DFT results

GGA-PBEsol run on ThCo3 (R-3m), +1% biaxial strain in the (0001) plane finished: density of states within about 0.4 eV of the Fermi level = 1.475 states/eV per atom, spin polarisation near the Fermi level = -15.31 %, largest spin moment on one atom = 0.588 μB, energy relative to the unstrained cell = 2.724 meV/atom, mean in-plane stress, positive in tension = 2.891 GPa
GGA-PBEsol run on L10 CoPt (P4/mmm, #123), ferromagnetic finished: density of states within about 0.4 eV of the Fermi level = 1.184 states/eV per atom, spin polarisation near the Fermi level = -53.66 %, largest spin moment on one atom = 1.811 μB [experimental value: CoPt (P4/mmm): ordered moment = 1.7 μB (for Co, on a powder)]